Simulation summary

According to GFN1-xTB (tight binding), Ag$_5$AuCl$_6$ [#146] has an electron effective mass m* of 0.83 m0. At the PBE level, FeRuBi$_2$O$_6$ [#146] (+1% isotropic strain within the (0001) plane) (remark: doubtful) shows an average volume per atom of 13 Å^3/atom. According to r²SCAN+rVV10, 2H-GeC (remark: doubtful: it includes the strain energy of another functional's geometry) has a formation energy per atom of 0.3 eV atom⁻¹. According to MACE-MPA-0 (machine-learned potential), IrHf2TaO8 [Cmm2] has a B$_0$ of 218 GPa. In the lab, GaP (F-43m) shows a volume of 20.24 Å³/atom (diffraction). At the PBE level, wurtzite GaP shows an average volume per atom of 21 Å^3/atom. According to PBEsol, CsHgSb [P63/mmc] has a formation energy per atom of -0.4 eV atom⁻¹. At the LAK level, Ti$_3$TaSi$_4$ [#6] shows a density of states within about 0.2 eV of the Fermi energy of 0.439 states/eV per atom. At the PBEsol level, Bi [Pmma] (started as P2/m) shows a mean Fermi velocity ⟨v$_F$⟩ of 15.12 10⁵ m/s and a total energy with respect to the Pmma structure of 0.000 meV per atom. According to PBE, Al$_3$YN$_4$ [#221] has an electron effective mass m* of 0.32 m0. According to PBEsol, D022 Pd$_3$V (-2.4% isotropic strain within the (001) plane) has a density of states within about 0.2 eV of the Fermi energy of 0.811 states/eV per atom, a mean Fermi velocity ⟨v$_F$⟩ of 3.197 10⁵ m/s, a spin polarization near E$_F$ of 19.78 %, a maximum site-projected spin moment of 0.380 μ_B and a direction-averaged in-plane stress σ$_{ip}$ (positive for tension) of -7.078 GPa. At the PBE level, Al$_2$NiRu [#4] shows a density of states within about 0.2 eV of the Fermi energy of 0.502 states/eV per atom. According to PBEsol, Al$_2$CuAg [#8] (+0.8% strain applied along the [001] axis) has a density of states within about 0.2 eV of the Fermi energy of 0.331 states/eV per atom and a mean Fermi velocity ⟨v$_F$⟩ of 9.770 10⁵ m/s. At the GLLB-SC level, InAl2PAs2 [Imm2] shows a computed bandgap of 2.4 eV. At the HSE06@PBE level, ZrSi$_2$O$_6$ [#21] (at 2 GPa) shows a computed smallest direct gap of 7.058 eV. In experiments on unstrained SiC (α, P63mc), the electron mass is 0.6 m_e (averaged effective mass). According to LDA, wurtzite SiC (-0.75% isotropic strain within the (0001) plane) has an electron effective mass m* of 0.35 m0. According to LAK, ordered Hf$_{0.5}$Ti$_{0.5}$SiO$_4$ [#71] has a formation energy per atom of -3.1 eV atom⁻¹. At the MACE-MPA-0 (machine-learned potential) level, ordered Si$_{2.5}$Ge$_{0.5}$Sb$_4$ [#6] (+1% strain applied along the [100] axis) shows a total energy per atom referenced to zero strain of 0.183 meV per atom and a σ (uniaxial, tension positive) of 0.182 GPa. At the PBEsol level, ordered In$_{0.25}$Ga$_{0.75}$N [#156] shows a directionally averaged hole effective mass (harmonic mean) of 0.398 m0. At the PET-OMat-S (machine-learned potential) level, 2H delafossite InCuO$_2$ shows a wavenumber of the lowest-lying optical phonon at the Brillouin zone centre (negative if imaginary) of 45.80 cm⁻¹. As measured, ZrO2 (phase not stated) has a formation enthalpy of -1098.2 kJ/mol, or -3.794 eV/atom. At the PBE level, polar orthorhombic ZrO$_2$ (remark: doubtful: it includes the strain energy of another functional's geometry) shows a formation energy per atom of -3.4 eV atom⁻¹. At the PET-OMat-S (machine-learned potential) level, NiCdGa4Bi4 [C222] shows a formation energy per atom of 0.1 eV atom⁻¹. At the r2SCAN level, VGeSi [#43] shows a density of states within about 0.2 eV of the Fermi energy of 0.515 states/eV per atom. According to optB88-vdW, Ti$_2$PbBaO$_6$ [#123] (at 10 GPa) has a computed bandgap of 1.9 eV. At the PET-OMAD-S+D3(BJ) (machine-learned potential) level, CaMgNH [I41md] (remark: without LO-TO splitting) shows a maximum zone-center phonon frequency (no LO-TO splitting) of 1091 cm⁻¹.